SnHfO<sub>4</sub>(001) surface (P2/c), 10.6 Å film by PBE+rVV10L -> calculated energy gap 2.12 eV
Cd<sub>3</sub>SeS<sub>2</sub>(100) surface (Imm2), 10.4 Å film by PBEsol -> calculated energy gap 1.43 eV
TiW2 (C2/m), (100) surface, 3.9 Å film by r2SCAN -> calculated energy gap 0.00 eV
SnHf<sub>2</sub>S<sub>6</sub> (P-1) by vdW-DF-cx -> calculated energy gap 0.39 eV
Ge<sub>2</sub>SSe (Pmc2<sub>1</sub>) by GLLB-SC -> calculated energy gap 1.57 eV; vs measured: Ge2SSe (alloy, Pnma): band gap 1.38 eV (polarised absorption and photoreflectance)
bismuth selenochloride (BiSeCl) (Pnma) by HSE06@PBE -> calculated energy gap 2.18 eV
chalcopyrite copper indium telluride(110) surface, 8.9 Å film by HSE03 -> calculated energy gap 1.26 eV; vs measured: bulk CuInTe2 (I-42d): band gap 1.06 eV
SnSi<sub>5</sub>(010) surface (Imm2), 5.9 Å film, hydrogen-capped by HSE06@PBE -> calculated energy gap 1.75 eV
CdZn<sub>3</sub>Te<sub>4</sub> (P6<sub>3</sub>mc) by PBEsol -> calculated energy gap 1.05 eV
AlInCTe(11-20) surface (R3m), 3.9 Å film by HSE06@PBE -> calculated energy gap 2.15 eV
Ga<sub>2</sub>InP<sub>3</sub>(10-10) surface (P6<sub>3</sub>mc), 10.2 Å film by HSE06@PBE -> calculated energy gap 1.83 eV
Zn<sub>6</sub>CdMgO<sub>8</sub> (Cm) by HSEsol -> calculated energy gap 2.38 eV
ZnMgO<sub>2</sub>(11-20) surface (P3m1), 4.9 Å film by HSE06@PBE -> calculated energy gap 3.94 eV; vs measured: Mg0.5Zn0.5O (alloy): band gap 4.5 eV (film)
Zn<sub>2</sub>SiGeAs<sub>4</sub> (I-4) by PBE0 -> calculated energy gap 1.73 eV
β-AlGaO<sub>3</sub>(100) surface, 17.7 Å film by HSE06@PBE -> calculated energy gap 5.04 eV; vs measured: AlGaO3 (alloy, R-3c): band gap 6.45 eV (film, XPS energy-loss onset)
ZnCdMg<sub>2</sub>Te<sub>2</sub>O<sub>2</sub> (Pm) by HSE03 -> calculated energy gap 0.28 eV
InNi<sub>2</sub>La<sub>2</sub>(100) surface (P4/mbm), 3.8 Å film by LDA -> calculated energy gap 0.00 eV; vs measured: bulk InNi2La2 (P4/mbm): band gap 0 eV (a metal, no gap)
GeSb<sub>2</sub>Se<sub>4</sub> (R3m) by HSEsol -> calculated energy gap 0.45 eV
SnGeTe<sub>3</sub>Se, freestanding sheet by HSE06 -> calculated energy gap 0.00 eV
CdMgSe<sub>2</sub>(110) surface (I-42d), 6.4 Å film by PBE0@PBE -> calculated energy gap 3.65 eV
clinoenstatite-type magnesium metagermanate(001) surface, 7.6 Å film by LDA (remark: doubtful: the cells may differ in a second way, such as a distortion that only some of them made, so their differences needn't come from the stated change) -> calculated energy gap 1.64 eV; vs measured: bulk MgGeO3 (Pbca): optical gap 5.68 eV (polycrystal, 295 K, diffuse reflectance)
LiAsSe2 (Cc), (010) surface, 10.8 Å film by HSE06+D3(BJ) -> calculated energy gap 1.43 eV; vs measured: bulk LiAsSe2 (Cc): band gap 1.11 eV (powder)
CoPd3 (Pm-3m) by PBEsol -> calculated energy gap 0.00 eV
Tl3VSe3S (R3m) by TPSS -> calculated energy gap 1.48 eV
Ga<sub>2</sub>SeS (R3m), freestanding sheet, 4 layers by r2SCAN+D3(BJ) -> calculated energy gap 1.56 eV
AlIn<sub>2</sub>P<sub>3</sub>(010) surface (Cc), 6.1 Å film by PBEsol -> calculated energy gap 0.53 eV
InAl<sub>3</sub>AsSb<sub>3</sub> (R3m) by HSEsol -> calculated energy gap 1.14 eV
CuPt-ordered GaInSb<sub>2</sub> by HSE06+D3(BJ)-ATM -> calculated energy gap 0.00 eV; vs measured: Ga0.5In0.5Sb (alloy, F-43m): band gap 0.34 eV
Ta8BC3 (P422) by r2SCAN -> calculated energy gap 0.00 eV
Mg3HgZn4S8 (R3m) by HSE06@PBE -> calculated energy gap 2.88 eV
SnSi<sub>3</sub>C<sub>4</sub> (P3m1) by HSE06@PBE -> calculated energy gap 1.95 eV
Al3As2Sb (I-4m2) by HSE06@PBE -> calculated energy gap 1.76 eV